Calculated properties

formula  space group  case  functional  remark  result  experiment
ReMoS2Te2  Imm2  (010) biaxial strain, ε = +1%  r2SCAN meta-GGA  -  longest distance from Re to its first shell of neighbours 2.353 Å; strain normal to the (010) plane -0.878 %  -
zinc blende SiSn  -  -  DFT (PBE)  without LO-TO splitting  highest zone-center phonon 334 cm-1  -
β-SiBr4  -  uniaxial strain ε = -0.75% along [001]  r²SCAN+D3(BJ)  -  lattice constant a 10.07 Å; lattice constant b 6.698 Å; lattice constant c 10.09 Å; density 3.471 g/cm³; mean distance to the nearest neighbour 2.193 Å; shortest distance from Si to its first shell of neighbours 2.192 Å  SiBr4 (P21/c): a = 10.285, b = 6.763, c = 10.377 Å (single crystal, 271 K, single-crystal X-ray diffraction, on the paper's own axes); unstrained SiBr4 (phase not stated): density = 3.292 g/cm³ (202 K)
Sc4ZnCdO8  F-43m  -  MACE-MPA-0 (machine-learned potential)  without LO-TO splitting  highest zone-center phonon 622 cm-1  -